Computed values

[HSE06@PBE] ordered Ge0.5Si2.5N4 (space group I-4), +0.75% uniaxial deformation along [110]: calculated lowest direct bandgap = 5.455 eV
[PBE+D3] MgZnO2 (space group P3m1), -2% biaxial strain in the (10-10) plane: calculated lowest direct bandgap = 1.846 eV; vs experiment: MgZnO2 (alloy, P63mc): band gap = 4.5 eV (film)
[HSE06@PBE] BiSbTe3 (space group Cc): calculated lowest direct bandgap = 0.925 eV
[GFN1-xTB (tight binding)] SnGeSi4N8 (space group Pm): calculated lowest direct bandgap = 1.857 eV
[DFT-PBE] ZrSi7C8 (space group P3m1): calculated lowest direct bandgap = 1.023 eV
[GW (G0W0 from PBEsol)] CuH (space group P63mc), -2% biaxial strain in the (10-10) plane: calculated lowest direct bandgap = 1.623 eV
[hybrid DFT (HSE06)] hexagonal CdS: calculated lowest direct bandgap = 1.865 eV; vs experiment: band gap = 2.4 eV (greenockite)
[HSE06+D3(BJ)-ATM] γ-InSe (space group R3m), -1.6% uniaxial strain along [11-20] (remark: doubtful: the step to a band edge, which was taken from another method's bands, may not hold here): calculated lowest direct bandgap = 0.963 eV; vs experiment: unstrained InSe (rhombohedral, R3m): smallest direct gap = 1.35 eV
[PBE0@PBE] Sr3SO6, two-dimensional crystal: calculated lowest direct bandgap = 4.812 eV
[AM05] MgAs2TiS6 (space group R3): calculated lowest direct bandgap = 1.063 eV
[TASK] HfO2 (space group P42/nmc), +3% biaxial strain in the (110) plane: calculated lowest direct bandgap = 5.887 eV; vs experiment: unstrained HfO2 (phase not stated): smallest direct gap = 5.9 eV
[r2SCAN+D3(BJ)] Ga6Se5S (space group Cm): calculated lowest direct bandgap = 1.530 eV
[hybrid DFT (HSE06)] InSi2TaO8 (space group I-4m2): calculated lowest direct bandgap = 5.478 eV
[hybrid DFT (HSE06)] ordered ZnS0.4Se0.6 (space group I-4m2), ε_biax = +1% in the (100) plane: calculated lowest direct bandgap = 2.437 eV; vs experiment: ZnS0.4Se0.6 (alloy, F-43m): band gap = 2.83 eV (film, optical transmittance)
[GFN1-xTB (tight binding)] Zr2S3Se (space group P-3m1) (remark: doubtful: it relaxed to a cell whose proportions differ from the given one's by over 8%): calculated lowest direct bandgap = 0.430 eV
[B3LYP] ZrTiN2Cl2 (space group Pmm2): calculated lowest direct bandgap = 2.443 eV
[hybrid DFT (HSE06)] Cs2Zn3ZrF12 (space group R-3m), +3.6% biaxial strain in the (0001) plane: calculated lowest direct bandgap = 6.047 eV
[DFT-PBE] KInSn2O6 (space group I-42m), 4 GPa: calculated lowest direct bandgap = 0.183 eV
[PBE+D3(BJ)] SnSe2 (space group Ibam): calculated lowest direct bandgap = 1.392 eV; vs experiment: SnSe2 (P-3m1): smallest direct gap = 1.62 eV (optical measurement)
[r2SCANh] PbPS3 (space group P21/c): calculated lowest direct bandgap = 3.258 eV; vs experiment: band gap = 2.57 eV
[GW (G0W0 from PBE)] galena (PbS): calculated lowest direct bandgap = 0.649 eV; vs experiment: smallest direct gap = 0.41 eV (rocksalt, 300 K, direct)
[PBE0@PBE] PbCdGeTe4 (space group I-4): calculated lowest direct bandgap = 1.975 eV
[hybrid DFT (HSE06)] hexagonal CdTe (space group P63mc): calculated lowest direct bandgap = 1.355 eV; vs experiment: CdTe (P63mc): band gap = 1.47 eV (film, UV-Vis absorption)
[HSE06@PBE] Al4O5 (space group Cmcm): calculated lowest direct bandgap = 1.833 eV